DFT results

With PET-MAD-S 1.6 (machine-learned potential), we obtain for wurtzite zinc monosulfide (remark: without LO-TO splitting) a highest phonon wavenumber at q = 0 (without LO–TO splitting) of 334 cm-1. Experimentally, ZnS (F-43m) has a highest zone-centre phonon of 278 cm⁻¹ (at 16 K, by Raman scattering).
With rVV10, we obtain for ScGaO3 (Cm) (remark: doubtful) a direction-averaged hole mass mh (harmonic mean) of 1.975 m₀.
With DFT (PBE), we obtain for cubic double perovskite barium yttrium niobate (+5.4% shear, axes [110] and [001]) (remark: without LO-TO splitting) a highest phonon wavenumber at q = 0 (without LO–TO splitting) of 773 cm-1. As measured, unstrained Ba2YNbO6 (Fm-3m) has a highest zone-centre phonon of 806 cm⁻¹ (powder, Raman).
Calculations on Na4OsN2S (P4/mmm, tetragonal) with r2SCAN meta-GGA yield an E_form of -0.48 eV per atom.
Calculations on KF (Fm-3m) with GW (G0W0@PBEsol) yield a theoretical minimum vertical band gap of 9.543 eV. Experimentally, it has a band gap of 11.0 eV (NaCl structure, approximate value).
With DFT-LDA, we obtain for Nb4SSe7 (P3m1) (-2% biaxial strain in the (0001) plane) (remark: doubtful) an average DOS within approximately ±0.4 eV of the Fermi level of 0.681 states/eV per atom.
Calculations on Sc3InN4 (Cmmm, orthorhombic) (uniaxial [001] strain of +1%) with HSEsol yield a theoretical energy gap of 1.78 eV.
With DFT (PBE), we obtain for GaAlNSb (Pmm2, orthorhombic) a frequency of the lowest Γ-point optical mode (negative values denote imaginary frequencies) of 97.09 cm-1.
With DFT (PBE), we obtain for a sheet of CuO (on the lattice of SnO) an average DOS within approximately ±0.2 eV of the Fermi level of 0.417 states/eV per atom.
With PBE+D3(BJ), we obtain for W2S3Se (Cm, monoclinic) (uniaxial [010] strain of -1%) a unit cell dimension a of 12.45 Å, a unit-cell edge length b of 3.156 Å, a cell parameter along the c axis of 11.05 Å, a density ρ of 8.399 g/cm3, a mean NN distance of 2.424 Å and a minimum first-shell coordination distance d_min of Se of 2.527 Å.
Calculations on Ni7Si4 (P-6m2, hexagonal) with DFT-LDA yield an E_form of -0.52 eV per atom.
Calculations on Ru2C3 (P6_3/mmc, hexagonal) with MACE-MPA-0 (machine-learned potential) (remark: without LO-TO splitting) yield a highest phonon wavenumber at q = 0 (without LO–TO splitting) of 829 cm-1.
With DFT (PBEsol), we obtain for SnSi4Ge5 (I-4m2) (+2% uniaxial strain along [001]) a unit cell dimension a of 3.972 Å, a cell parameter along the c axis of 28.82 Å, a density ρ of 4.339 g/cm3, a mean NN distance of 2.436 Å, a minimum first-shell coordination distance d_min of Ge of 2.412 Å and a maximum distance from Ge to its first-shell neighbors of 2.593 Å.
With HSE06 hybrid DFT, we obtain for SiGe (Cm) a theoretical minimum vertical band gap of 1.155 eV.
With rigid-ion Morse (force field), we obtain for Mg2GeSiO6 (R3, rhombohedral) (biaxial ε∥ = -1%, (0001) plane) an energy difference ΔE with respect to the unstrained lattice of 3.010 meV/atom and an average in-plane stress (σxx + σyy)/2 (tensile > 0) of -5.119 GPa.
With DFT (PBEsol), we obtain for TiTaSiGe (Pmmm, orthorhombic) an average DOS within approximately ±0.2 eV of the Fermi level of 0.531 states/eV per atom.
Calculations on antifluorite dimagnesium stannide with DFT-LDA yield a volume of 25.0 Å³/atom. In experiments on it, the volume is 25.80 Å³/atom (diffraction).
Calculations on LaTiPt2 (Fm-3m, cubic) with DFT (PBEsol) (remark: not the ground state) yield a theoretical energy gap of 0.00 eV.
Calculations on trimanganese tellurate (R-3, rhombohedral) with LDA+U (remark: not the ground state) yield a theoretical energy gap of 0.40 eV. When it is measured, the band gap is 2.6 eV (powder, UV-vis diffuse reflectance).
Calculations on Si2GeSn (Pmm2) (-2.4% biaxial strain in the (001) plane) with DFT (PBEsol) yield an energy difference ΔE with respect to the unstrained lattice of 11.00 meV/atom and an average in-plane stress (σxx + σyy)/2 (tensile > 0) of -3.028 GPa.
With non-SCC DFTB (tight binding), we obtain for wurtzite carborundum (uniaxial [0001] strain of -0.5%) (remark: without LO-TO splitting) a highest phonon wavenumber at q = 0 (without LO–TO splitting) of 810 cm-1. In experiments on unstrained SiC (3-layer polytype, F-43m), the highest zone-centre phonon is 795 cm⁻¹ (Raman).
With MS2, we obtain for B2 TiCu (Pm-3m, cubic) a magnetic moment of 0.47 μ_B/atom.
With r2SCAN meta-GGA, we obtain for Cu3In2ScO6 (C2/m) (remark: doubtful: it includes the strain energy of another functional's geometry) an E_form of -1.72 eV per atom.
With PET-OMAD-S (machine-learned potential), we obtain for pentlandite nonacobalt octasulfide (biaxial ε∥ = +1%, (001) plane) a volume of 13.3 Å³/atom. Experiment gives unstrained Co9S8 (Fm-3m) a volume of 14.39 Å³/atom (diffraction).